Calculated properties

Compound & Symmetry & Case & Theory & Remark & Result & observed \\
\hline
AlNaTe$_{3}$ & P2$_{1}$/c & - & r2SCAN+rVV10 & - & theoretical E$_{gap}$ 1.17 eV & - \\
Ag$_{2}$BeS$_{4}$Sn & I$\bar{4}$ & (101) surface plane & r2SCAN+rVV10 & - & surface energy γ 0.58 J m-2 & - \\
LaSc$_{3}$Te$_{6}$ & P2$_{1}$/c & - & r2SCAN+rVV10 & - & formation energy per atom -1.55 eV/atom & - \\
O$_{4}$SnSr$_{2}$ & P4$_{2}$/ncm & - & r2SCAN meta-GGA & - & total magnetic moment per atom 0.00 μB/atom & - \\
Gd3InSi & Cmmm & - & r2SCAN meta-GGA & - & shear elastic modulus 37 GPa; elastic modulus 93 GPa & - \\
Ag$_{24}$CdF$_{48}$Mg$_{7}$ & P$\bar{1}$ & - & r2SCAN meta-GGA & the magnetic order is undecided & total magnetic moment per atom 0.10 μB/atom & - \\
pyrochlore Sc2Si2O7 & Fd-3m & - & r2SCAN meta-GGA & - & ρ 4.28 g/cm3; decomposition energy ΔE$_{d}$ (compound minus competing phases) 71 meV/atom; cohesion energy 6.74 eV/atom & density = 4.28 g/cm³ (pyrochlore) \\
Cr3Si-type Nb$_{3}$Si & - & (221) surface plane & r2SCAN meta-GGA & - & work function Φ 3.79 eV & - \\
C$_{8}$Mg$_{15}$Pb & F$\bar{4}$3m & - & r2SCANh & - & total magnetic moment per atom 0.00 μB/atom & - \\
LaRu2Al2B & P4/mmm & - & r2SCAN meta-GGA & - & bulk modulus 139 GPa & - \\
HoNa2O8PW & Ibca, #73 & - & r2SCAN meta-GGA & - & ρ 4.96 g/cm3; decomposition energy ΔE$_{d}$ (compound minus competing phases) 24 meV/atom & - \\
Sc3GaO6 & R-3 & - & r2SCAN meta-GGA & - & elongation of the equilibrium morphology 1.001; equilibrium morphology flatness 1; Wulff area ratio A$_{hkl}$/A$_{total}$ for the dominant form 36 %; area-averaged γ of the equilibrium crystal shape (ECS) 1.46 J m-2; formation energy of a 5 nm nanoparticle -3.271 eV/atom; Wulff crystal sphericity 0.93 & - \\
As$_{2}$Ca$_{2}$Cd & Cmc2$_{1}$ & (130) surface plane & RPBE & - & RPBE E$_{ads}$(CO$_{2}$, molecular) -0.85 eV & - \\
Ag$_{2}$GeS$_{3}$ & Cmc2$_{1}$ & - & HSE06+D3 & - & cell volume per atom 21.5 A^3/atom & volume = 22.06 Å³/atom (diffraction) \\
β-O$_{5}$PV$_{2}$ & I4$_{1}$/amd & - & r2SCAN meta-GGA & - & formation energy per atom -2.54 eV/atom & - \\
OZr$_{4}$ & R$\bar{3}$ & - & r2SCAN+rVV10 & - & shear elastic modulus 61 GPa; elastic modulus 159 GPa & - \\
Ag2InAlSe4 & I-4 & - & r2SCAN meta-GGA & - & lowest antisite pair formation energy 0.08 eV & - \\
Ba$_{2}$GeSe$_{2}$Te$_{2}$ & P2$_{1}$/m & - & r2SCANh & - & formation energy per atom -1.49 eV/atom & - \\
Tl3YS3 & P21/m & (001) surface & HSE06, as a correction to r2SCAN & - & HSE06 electron affinity 2.96 eV; HSE06 ionisation potential (IP) for the lowest-energy facet 4.84 eV & - \\
AsIn$_{3}$O$_{7}$ & P2$_{1}$/m & - & DD-r2SCANH with spin-orbit coupling & - & theoretical E$_{gap}$ 3.60 eV & - \\
Hf$_{6}$N$_{5}$ & C2/m & - & DFT (PBEsol) & - & ρ 13.88 g/cm3; decomposition energy ΔE$_{d}$ (compound minus competing phases) 4 meV/atom; D(E$_{F}$) 0.35 per eV per atom & - \\
Cd$_{4}$SSe$_{3}$ & Pmn2$_{1}$ & - & r2SCAN+rVV10 & - & shear elastic modulus 14 GPa; elastic modulus 40 GPa & - \\
Ba3La4O9 & Cc & (20-3) surface & r2SCAN meta-GGA & - & surface energy γ 0.78 J m-2 & - \\
monoclinic O$_{6}$SbScSr$_{2}$ & - & - & r2SCAN+rVV10 & - & bulk modulus 163 GPa & - \\